Computed values

| Crystal | Space group | Case | Theory | Computed lowest direct band-gap energy E_dir [eV] | experiment |
|---|---|---|---|---|---|
| trigonal ordered In0.5Ga0.5P | P3m1 | -0.8% uniaxial deformation along [0001] | PBE0@PBE | 2.107 | unstrained In0.5Ga0.5P (alloy, F-43m): band gap 1.9 eV (295 K) |
| tetragonal ordered In0.25Ga0.25Sc0.5N | P-42m | lattice parameters set to InGaAl2N4 values | DFT (PBE) | 2.400 | - |
| monoclinic CdSiO3 | C2/m | -3% (100) biaxial strain | DFT (PBEsol) | 2.069 | unstrained CdSiO3 (P21/c): band gap 5.1 eV (powder, 10 K, synchrotron UV-VUV luminescence excitation edge) |
| rhombohedral ordered Mg0.5Zn0.5GeO3 | R3 | - | DFT (PBEsol) | 3.064 | - |
| monoclinic Sc2YAlN4 | C2/m | - | DFT (PBE) | 1.297 | - |
| trigonal NaLiSO | P3m1 | - | hybrid DFT (HSE06) | 1.515 | - |
| orthorhombic AgTlTeO3 | Iba2 | - | rev-vdW-DF2 | 2.067 | - |
| rhombohedral KBe2BO3F2 | R32 | initial structure: C2 | hybrid DFT (HSE06) | 8.069 | optical gap 8.43 eV (UV absorption edge) |